We ran PET-OMAD-S+D3(BJ) (machine-learned potential) on Sn4SSe7 (Pm, no. 6) and found that its bulk modulus K is 46 GPa.
When the (110) surface of MgCdTe2 (I-42d) (9.1 Å film) is calculated with DFT (r2SCAN), the VBM depth below vacuum is 5.87 eV.
When Ag3Zn3Sn2 (Pm, no. 6) (ε_biaxial = -0.5%, strain plane (010) in the ordered-cell basis) is calculated with DFT (LDA), the density of states within about 0.4 eV of the Fermi energy is 0.305 states/eV per atom.
When an atomically thin sheet of HfZr2Se6 (C2/m, no. 12) (2 ML) is calculated with DFT (PBEsol), the VBM depth below vacuum is 5.50 eV.
We ran vdW-DF-cx on neutral antisite In on the Al sublattice in InAlAsBi (Pmm2, no. 25) (periodic cell with 32 atoms) and found that its calculated energy gap between occupied and unoccupied states is 0.046 eV.
We ran DFT (PBE) on a (0001) film of Pb (about 12 Å thick, with In for the outermost Pb) and found that its calculated energy gap is 0.00 eV.
When galena (lead(II) sulfide) (Fm-3m, no. 225) is calculated with LAK, the volume per atom is 28.4 Å³/atom. In the lab, it shows a volume of 25.86 Å³/atom (120 K, diffraction).
We ran revPBE on TiWN (P3m1, no. 156) and found that its density of states within about 0.2 eV of the Fermi energy is 0.405 states/eV per atom and its average band velocity magnitude at EF is 5.393 10⁵ m/s.
We ran DFT (PBEsol) on Sn-site Sb (site 2 of 2) in tin dioxide (SnO2) (Cmmm, no. 65) (1-in-8 doping, with +1% equibiaxial strain parallel to (110)) and found that its substitution energy E_sub is 1.28 eV.
When Te-site As (next to 4 Cd) in MgCd2SeTe2 (P3m1, no. 156) (1/8 substitution) is calculated with DFT (r2SCAN), the unit cell dimension a is 4.441 Å, the c is 11.07 Å, the ⟨dNN⟩ (dopant site, 4-fold coordination) is 2.591 Å and the relative variation of the volume per atom is -2.272 %.
We ran DFT (PBEsol) on a (100)-oriented surface of Cd3SSeTe (Imm2, no. 44) (slab thickness = 6.6 Å) and found that its VBM depth below vacuum is 5.41 eV.
We ran DFT (LDA) on a (110)-oriented surface of SnHfO4 (I41md, no. 109) (slab thickness = 9.7 Å) and found that its calculated Eg^dir is 2.370 eV.
When a neutral single vacancy in rhombohedral graphite (carbon) (R-3m, no. 166) (32-site supercell, all Δμ = 0 relative to the elemental phases) is calculated with DFT (LDA) (remark: doubtful: it includes the strain energy of another functional's geometry), the E_f is 8.51 eV. In the lab, C (graphite, P63/mmc) shows a vacancy formation energy of 7 eV.
We ran DFT (PBEsol) on a neutral O vacancy (3-fold site) in CuFeMn2O6 (R3) (40-atom cell, from the pure elements) and found that its E_f is 3.62 eV.
When PtSeS (P21/c, no. 14) is calculated with DFT (PBEsol), the ρ_calc is 7.857 g/cm³, the average distance from each atom to its closest neighbor is 2.291 Å, the unit cell dimension a is 5.640 Å, the lattice parameter b is 8.295 Å, the c is 5.533 Å and the conventional unit-cell parameter β is 90.87 deg.
When Ag-site In (site 8 of 9) in Mg3Ag13 (P4mm, no. 99) (1/26 substitution) is calculated with PET-MAD-S 1.6 (machine-learned potential), the substitution energy E_sub is -0.02 eV.
We ran DFT (r2SCAN) on Ir2PtPd2Ni3Si4 (Pm, no. 6) (remark: doubtful: it includes the strain energy of another functional's geometry) and found that its alloy formation enthalpy from the Pm parent compounds Pt3Pd2Ni3Si4 and Ir3Pd2Ni3Si4 is -9.959 meV atom⁻¹.
When Na2TaNbO6 (R3, no. 146) is calculated with MACE-MPA-0+D3(BJ) (machine-learned potential), the ΔEf is -2.74 eV atom⁻¹.
We ran PET-OMAD-S (machine-learned potential) on CuBiTeSe (Pmc21, no. 26) and found that its volume per atom is 26.7 Å³/atom.
When a (100)-oriented surface of Co3Pd (Imm2, no. 44) (slab thickness = 7.7 Å) is calculated with DFT (PBEsol), the magnetization M is 1.47 μ_B/atom.
We ran DFT (PBEsol) on a (10-10)-oriented surface of silicon carbide (SiC) (P63/mmc, no. 194) (slab thickness = 7.4 Å) and found that its WF is 6.07 eV. Measurements on SiC (phase not stated) find a work function of 3.5 eV (thermionic emission).
We ran PBE+D3 on Ga substituting for Zn in ZnO (F-43m) (1 in 16) (remark: doubtful: it includes the strain energy of another functional's geometry) and found that its substitution energy E_sub is -0.69 eV.
When neutral antisite Ge on the N sublattice (next to 3 Ge and 1 Sn) in SnGe5N8 (F-43m, no. 216) (28-site supercell, all Δμ = 0 relative to the elemental phases) is calculated with DFT (PBE), the E_f is 6.42 eV.
When Si-site Ga in Ge6Si (C2/m, no. 12) (16.7% Ga substitution) is calculated with DFT (PBE), the unit cell dimension a is 17.62 Å, the lattice parameter b is 4.040 Å, the c is 9.907 Å, the ⟨dNN⟩ (dopant site, 4-fold coordination) is 2.463 Å and the relative variation of the volume per atom is 0.280 %.
We ran DFT (PBE) on Nb-site W (6-fold site) in Nb3B2 (P4/mbm, no. 127) (1/18 substitution) and found that its unit cell dimension a is 6.200 Å, its c is 3.291 Å, its ⟨dNN⟩ (dopant site, 6-fold coordination) is 2.446 Å and its relative variation of the volume per atom is -0.567 %.
When a (11-20)-oriented surface of calcium zirconate (CaZrO3) (P3m1, no. 156) (slab thickness = 5.3 Å) is calculated with HSE06@PBE, the EA is 1.35 eV.
We ran PBE+D3(BJ) on Nb-site Ta in NbWS2Se2 (P-6m2, no. 187) (1/4 substitution) and found that its unit cell dimension a is 3.277 Å, its c is 12.40 Å, its ⟨dNN⟩ (dopant site, 6-fold coordination) is 2.565 Å and its relative variation of the volume per atom is 0.141 %.
We ran DFT (PBEsol) on BaSrTa2N2O4 (I-42m) and found that its ρ_calc is 8.435 g/cm³, its average distance from each atom to its closest neighbor is 2.174 Å, its unit cell dimension a is 5.708 Å, its c is 8.204 Å, its average nearest-neighbor distance around Sr (CN = 8) is 2.776 Å and its average nearest-neighbor distance around Ba (CN = 8) is 2.809 Å.
We ran DFT (LDA) on SnBiSbSe4 (R3m, no. 160) and found that its volume per atom is 26.2 Å³/atom.
When ilmenite NaSbO3 (R-3) is calculated with DFT (r2SCAN), the volume per atom is 12.9 Å³/atom. As measured, it has a volume of 12.92 Å³/atom (diffraction).
We ran DFT (PBEsol) on PdIr3Co6 (Pm) and found that its ΔEf is 0.10 eV atom⁻¹.
When GaBAl6N8 (F-43m, no. 216) is calculated with PET-OMat-S (machine-learned potential), the bulk modulus K is 198 GPa.